[DFT-PBEsol] Pb3CdS4 in R-3m: volume = 24.1 Å³/atom
[PET-OMAD-S (machine-learned potential)] MgCdZn2O4 in P3m1, uniaxial [11-20] strain of -1%: volume = 12.8 Å³/atom
[DFT-PBEsol] CdO in Fm-3m, under 12 GPa: volume = 12.0 Å³/atom; vs lab value: CdO (Fm-3m) at ambient pressure: volume 12.94 Å³/atom (diffraction)
[SevenNet-0 (machine-learned potential)] RuPdSn8 in I-4c2: volume = 24.1 Å³/atom
[rVV10] TiPBr in P-6m2, +1.5% (0001) biaxial strain: volume = 24.0 Å³/atom
[MACE-MPA-0 (machine-learned potential)] Ge2AlTaO6 in Fm-3m: volume = 11.6 Å³/atom
[MACE-MPA-0 (machine-learned potential)] MgY2Te4 in P-6m2, -1% (0001) biaxial strain: volume = 40.4 Å³/atom
[DFT-PBEsol] BaSi2 in P6/mmm: volume = 24.1 Å³/atom; vs lab value: volume 26.87 Å³/atom (diffraction)
[DFT-PBEsol] hexagonal CdS, -1.2% (0001) biaxial strain: volume = 24.5 Å³/atom; vs lab value: unstrained CdS (P63mc): volume 25.12 Å³/atom (diffraction)
[DFT-r2SCAN] TlBi in Pm-3m: volume = 30.9 Å³/atom
[DFT-r2SCAN] Fe2GeO4 in Fd-3m: volume = 10.5 Å³/atom; vs lab value: volume 10.63 Å³/atom (diffraction)
[DFT-PBEsol] bcc In, initial structure: BCC: volume = 25.8 Å³/atom; vs lab value: In (I4/mmm): volume 25.49 Å³/atom (diffraction)
[PBE+D4] Sr2AlSbO6 in Fm-3m, uniaxial [110] strain of +2.25%: volume = 12.4 Å³/atom
[DFT-PBEsol] Mg2CdZnSe4 in Pm: volume = 25.7 Å³/atom
[MACE-MPA-0 (machine-learned potential)] rutile SnO2 in P42/mnm: volume = 12.5 Å³/atom; vs lab value: volume 11.92 Å³/atom (diffraction)
[SevenNet-0 (machine-learned potential)] Hf5AlSiC3 in R3m: volume = 15.6 Å³/atom
[DFT (LDA)] Al2PAs in R3m, at 1.5 GPa: volume = 20.8 Å³/atom
[PET-OMat-S (machine-learned potential)] AgPb3 in I4/mmm, +0.75% (100) biaxial strain: volume = 28.4 Å³/atom
[DFT-PBEsol] Sr3Hf2TaO9 in P4/mmm: volume = 13.5 Å³/atom
[DFT (LDA)] HfSn3O6 in P4/mmm: volume = 13.3 Å³/atom
[LAK] B2 MgAg in Pm-3m: volume = 19.1 Å³/atom; vs lab value: volume 16.85 Å³/atom (diffraction)
[DFT-PBE] Au4SnBi in R3, under 8 GPa: volume = 20.1 Å³/atom
[PBE+U] RbHgMnF6 in Imma: volume = 16.8 Å³/atom
[DFT-PBE] ellisite (Tl3AsS3) in R3m, under 6 GPa: volume = 23.7 Å³/atom; vs lab value: Tl3AsS3 (R3m) at ambient pressure: volume 26.41 Å³/atom (diffraction)